Computed values

When Co3SeSn2O in R3m is calculated with GGA-PBEsol, the crystallographic density Dx is 8.279 g cm⁻³, the ⟨dNN⟩ is 2.154 angstrom, the unit-cell edge length a is 5.289 angstrom, the c-axis lattice parameter is 12.65 angstrom and the average nearest-neighbor distance at the 3-coordinate O site is 1.891 angstrom.
We ran PBE+U on Mn4In2O9 in C2/m, monoclinic and found that its E_form is -1.73 eV per atom.
We ran PBE+D3(BJ) on Sb2STe2 in R3m, rhombohedral (+2.25% biaxial strain parallel to (0001)) and found that its unit-cell edge length a is 4.238 angstrom, its c-axis lattice parameter is 27.94 angstrom, its crystallographic density Dx is 6.084 g cm⁻³, its ⟨dNN⟩ is 2.921 angstrom, its d_min(Sb–first shell) is 2.757 angstrom and its longest Sb–X distance (X = first-shell neighbor) is 3.206 angstrom.
When SnGa in P6_3/mmc, hexagonal is calculated with r2SCAN meta-GGA, the cell volume per atom is 24.0 Å3/atom.
When CrTiMo2N4 in P2/m, monoclinic is calculated with GGA-PBE, the crystallographic density Dx is 7.457 g cm⁻³, the ⟨dNN⟩ is 2.099 angstrom, the unit-cell edge length a is 5.058 angstrom, the lattice parameter b is 2.971 angstrom, the c-axis lattice parameter is 5.441 angstrom and the lattice angle β of the conventional cell is 108.7 °.
When ordered Hf0.25Ti0.75O2 in P-4m2, tetragonal is calculated with GW (G0W0 from PBEsol), the calculated Eg is 3.74 eV.
We ran GGA-PBEsol on K2AgVS4 in Fddd and found that its cell volume per atom is 25.0 Å3/atom. In the lab, it shows a volume of 26.18 Å³/atom (diffraction).
When YSm in P6_3/mmc, hexagonal is calculated with GGA-PBEsol (remark: not the ground state), the magnetization M is 3.34 μB per atom.
When Hf3C2 in P63/mmc is calculated with rVV10, the N(E) within ~0.2 eV of EF is 0.278 states/eV per atom.
When NbW2Si6 in C2/m, monoclinic is calculated with DFT-LDA, the N(E) within ~0.2 eV of EF is 0.261 states/eV per atom.
We ran DFT-LDA on GaZnAgAs2 in P2/m, monoclinic and found that its E_form is 0.15 eV per atom.
When Sn3Cu in C2/m, monoclinic (at a pressure of 6 GPa) is calculated with DFT-LDA, the calculated Eg is 0.00 eV.